Calculated properties

Compound	Symmetry	System	Functional	Remark	Result	experimental value
AlVO4	F-43m, no. 216	at a pressure of 1.5 GPa	SCAN+rVV10	-	volume 20.6 Å³/atom	-
HfZr3Ta4N4	I4mm, no. 107	-	r2SCAN	-	volume 14.4 Å³/atom	-
FeCu4S4	I-42m, no. 121	[001] axis strained uniaxially by +1%	PBEsol+DMFT	-	largest local d moment surviving at long times in the paramagnet 2.817 μ_B; instantaneous d-shell moment (maximum over sites) 3.018 μ_B	-
Al2S2Se	I41md, no. 109	-	r2SCAN	-	mass density 2.664 g/cc; mean nearest-neighbor separation 2.287 Å; unit-cell parameter a 6.864 Å; c 10.43 Å; mean bond length at the Al site for 4-fold coordination 2.307 Å	-
stishovite (SiO2)	-	-	B1WC	-	calculated smallest valence-to-conduction band gap at the same k-point 7.318 eV	optical gap = 8.75 eV (single crystal, 290 K, optical absorption threshold)
Ru2CoAl3	P4/mmm, no. 123	-	HISS	without LO-TO splitting	highest Γ-point phonon frequency 397 cm-1	-
scheelite-type BaMoO4	I41/a	-0.75% biaxial strain in the (001) plane	r2SCAN	-	unit-cell parameter a 5.574 Å; c 12.86 Å; mass density 4.943 g/cc; mean nearest-neighbor separation 1.935 Å; minimum distance from Mo to its nearest neighbors 1.771 Å; longest Mo bond length in the first coordination shell 1.771 Å	unstrained BaMoO4 (scheelite, I41/a): density = 4.975 g/cm³; unstrained BaMoO4 (tetragonal, I41/a): a = 5.572, c = 12.8 Å (ball-milled 5 h at 500 rpm, 24 nm crystallites, powder XRD)
Sr6Bi3IBr2	C2/m	+3% biaxial strain in the (001) plane	optB88-vdW	-	volume 40.6 Å³/atom	-
InCu	P63/mmc, no. 194	at a pressure of 10 GPa	SOGGA	without LO-TO splitting	highest Γ-point phonon frequency 304 cm-1	-
Cu2CdGeS2Te2	Fmm2, no. 42	-	PBEsol	-	bulk elastic modulus 63 GPa	-
inverse Heusler Mn2RuSn	F-43m	-1% biaxial strain in the (111) plane	PBEsol	doubtful	DOS within ~0.2 eV of E_F 0.524 states/eV per atom; mean Fermi velocity ⟨v_F⟩ 1.945 10⁵ m/s; near-E_F spin polarization 88.77 %; largest on-site spin moment 3.115 μ_B; ΔE vs. the undeformed cell 3.400 meV atom⁻¹; mean in-plane normal stress in the tension-positive convention -4.010 GPa	-
Ga2SiO5	Cmcm, no. 63	-	optPBE-vdW	-	calculated smallest valence-to-conduction band gap at the same k-point 3.829 eV	-
YScCu2Ga2	P-3m1, no. 164	-	LDA	-	DOS within ~0.2 eV of E_F 0.499 states/eV per atom	-
BaFe2C2	I4/mmm, no. 139	(001) in-plane biaxial strain of +3%, no out-of-plane cell relaxation	HSE06	-	DOS within ~0.2 eV of E_F 0.190 states/eV per atom; ΔE vs. the undeformed cell 33.70 meV atom⁻¹; mean in-plane normal stress in the tension-positive convention 12.41 GPa	-
Mo3WO12	P1	-	HSE06	-	calculated energy band gap 2.84 eV	-
YSF	P-6m2	-	HSE06	-	calculated energy band gap 2.79 eV	-